Simulation summary

compound & symmetry & system & functional & remark & result & observed \\
\hline
TiNb2Ta2N5 & P3m1, No. 156 & at the lattice parameters of TiNb2Mo2N5 & GGA-PBEsol & - & electronic DOS in a window of about ±0.2 eV centered on the Fermi energy 0.272 states/eV per atom & - \\
AgSnF6 & P-1, No. 2 & (001) biaxial strain, ε = +1.5% & r2SCAN meta-GGA & without LO-TO splitting & ω_max(Γ) 598 cm-1 & - \\
BiTeF & P6_3mc, No. 186 & - & r2SCAN meta-GGA & doubtful & me* 0.30 m0 & - \\
PdCu3 & P6_3/mmc, No. 194 & - & r2SCAN+rVV10 & - & mean atomic volume 12.3 A^3/atom & PdCu3 (P4/mmm): volume 12.50 Å³/atom (diffraction) \\
TiCo4Ge3 & I4/mmm, No. 139 & - & GGA-PBEsol & - & elastic stiffness c13 162.9 GPa; elastic stiffness c33 218.7 GPa; elastic stiffness c44 41.42 GPa; largest local magnetic moment (spin contribution) 0.695 μ_B; VRH Poisson's ratio 0.420; longitudinal sound speed in the polycrystalline material 5.048 km s⁻¹ & - \\
Li5PS & P4/mmm, No. 123 & - & vdW-DF-cx & - & B0 44 GPa & - \\
Ca3MgO & Pm-3m & - & r2SCAN meta-GGA & - & electron-phonon coupling strength λ 0.193; mean free path of electrons at 300 K 11.42 nm & - \\
Hf2Ni & I4/mcm & - & vdW-DF-cx & - & mean atomic volume 17.4 A^3/atom & volume 17.95 Å³/atom (diffraction) \\
BaAu2BAs & I4mm, No. 107 & at the lattice parameters of BaIr2BAs & HSEsol & - & electronic DOS in a window of about ±0.2 eV centered on the Fermi energy 0.409 states/eV per atom & - \\
Cu7Al & Fm-3m & - & r2SCAN meta-GGA & - & E_form -0.09 eV per atom & - \\
YLaAl4 & F-43m, No. 216 & - & HSE06 hybrid DFT & - & electronic DOS in a window of about ±0.2 eV centered on the Fermi energy 0.590 states/eV per atom & - \\
VMoF6 & R-3, No. 148 & - & HISS & - & lowest zone-center optical phonon frequency (negative if imaginary) 96.89 cm-1 & - \\
ScYTa2O8 & P2, No. 3 & - & HSE06 hybrid DFT & - & theoretical Eg 5.90 eV & - \\
SiSSe & Ima2, No. 46 & (010) biaxial strain, ε = -1% & r2SCAN+D3(BJ) & without LO-TO splitting & ω_max(Γ) 595 cm-1 & - \\
Mg3HgSe2Te2 & P3m1 & - & HSE12 & - & me* 0.15 m0 & - \\
MgZn3S2SeTe & Pm & - & GGA-PBEsol & - & me* 0.13 m0 & - \\
TiV2TaC4 & R3m, No. 160 & - & optB88-vdW & - & electronic DOS in a window of about ±0.2 eV centered on the Fermi energy 0.440 states/eV per atom & - \\
B19 MoRh & - & strained +4.5% in shear between [100] and [001] & HSE06 hybrid DFT & - & electronic DOS in a window of about ±0.2 eV centered on the Fermi energy 0.560 states/eV per atom; ⟨vF⟩ 6.329 10⁵ m/s; energy relative to the unstrained structure 3.679 meV atom⁻¹; shear stress 4.489 GPa & - \\
Hf2SnS4TeSe & Cm, No. 8 & strained +2.25% in shear between [100] and [010] & rVV10 & without LO-TO splitting & ω_max(Γ) 304 cm-1 & - \\
ZrCuGeSi & P4/nmm, No. 129 & - & DFT-LDA & - & E_form -0.60 eV per atom & - \\
TaP & P-62m & - & PET-OMat-S (machine-learned potential) & - & E_form -0.30 eV per atom & - \\
InGa2BP4 & R3m, No. 160 & (0001) biaxial strain, ε = -0.5% & r2SCAN meta-GGA & - & energy relative to the unstrained structure 0.568 meV atom⁻¹; average in-plane normal stress (+ tensile, − compressive) -0.947 GPa & - \\
BaYF5 & P4/mmm, No. 123 & - & r2SCAN+D3(BJ) & - & static dielectric constant ε0 11.5 & - \\
AgCu2PS4 & Pmn2_1, No. 31 & (001) biaxial strain, ε = +0.8% & GGA-PBEsol & - & energy relative to the unstrained structure 1.034 meV atom⁻¹; average in-plane normal stress (+ tensile, − compressive) 1.151 GPa & - \\